Calculated properties

## Hf2VTiN4 (I4/mmm)
PET-OMat-S (machine-learned potential) results
remark: not the ground state
polycrystalline shear modulus in the Voigt-Reuss-Hill approximation: 130.5 GPa
VRH-averaged elastic modulus E: 331.8 GPa
elastic stiffness constant C11: 500.6 GPa
elastic stiffness constant C12: 107.8 GPa
elastic stiffness constant C13: 106.8 GPa
elastic stiffness constant C33: 528.5 GPa

## bcc potassium metal, -0.8% biaxial strain in the (110) plane
DFT-PBEsol results
intrinsic resistivity at 300 K: 5.6 μΩ cm
expt.: unstrained K (Im-3m): resistivity = 6.15 μΩ cm (DC)

## WSi (Pm3̄m)
DFT-PBEsol results
average DOS within approximately ±0.2 eV of the Fermi level: 1.073 states/eV per atom
⟨v_F⟩: 4.612 10⁵ m/s
polycrystalline shear modulus in the Voigt-Reuss-Hill approximation: 63.69 GPa
VRH-averaged elastic modulus E: 176.1 GPa
elastic stiffness constant C11: 293.3 GPa
elastic stiffness constant C12: 227.8 GPa

## Pb₃YS₄ (Pm3̄m)
DFT-PBEsol results
heat of formation: -0.84 eV atom⁻¹

## hexagonal titanium diboride, -4.5% biaxial strain in the (0001) plane
DFT-PBEsol results
average DOS within approximately ±0.2 eV of the Fermi level: 0.112 states/eV per atom
directionally averaged bare plasma frequency: 4.063 eV
ħω_p,ab: 4.093 eV
c-axis Drude plasma frequency: 4.001 eV
ρ × λ (directional average): 21.29 10⁻¹⁶ Ω m²
basal-plane ρλ: 20.65 10⁻¹⁶ Ω m²

## barium tritelluride (BaTe₃) (P4̄2₁m)
DFT-PBEsol results
ρ_calc: 6.549 g/cc
average nearest-neighbor distance: 3.137 Å
cell parameter a: 7.883 Å
c lattice constant: 4.245 Å
expt.: a = 7.915, c = 4.43 Å

## Ga2AlAs3 (I-4m2)
DFT-PBEsol results
frequency of the lowest Γ-point optical mode (negative values denote imaginary frequencies): 70.47 cm^-1
average κ_L at room temperature: 29.24 W/(m·K)
phonon thermal conductivity perpendicular to the c-axis at room temperature: 32.90 W/(m·K)
orientation-averaged phonon thermal conductivity at room temperature for isotopically pure material: 29.62 W/(m·K)

## Li₂ClF (P4/mmm)
DFT-PBEsol results
ρ_calc: 2.242 g/cc
average nearest-neighbor distance: 2.297 Å
F–neighbour distance averaged over the 6 closest atoms: 2.330 Å
Cl–neighbour distance averaged over the 6 closest atoms: 2.330 Å

## NaN3 (R-3m), +2% uniaxial strain along [11-20]
SevenNet-0 (machine-learned potential) results
V/N: 15.4 A^3/atom

## ordered Ge₀.₂₅Si₀.₇₅ (P4̄m2), +1.5% shear strain between [110] and [001]
DFT-PBEsol results
remark: without LO-TO splitting
highest Γ-point phonon frequency: 487 cm^-1
expt.: Ge0.25Si0.75 (diamond-type random alloy, Fd-3m): highest zone-centre phonon = 502 cm⁻¹ (film, 300 K, Raman scattering)

## gallium(III) phosphide (GaP)
DFT-PBEsol results
bulk modulus B: 85 GPa
expt.: bulk modulus = 89 GPa (cubic)

## TaWMoRu (F-43m)
DFT-r2SCAN results
heat of formation: -0.12 eV atom⁻¹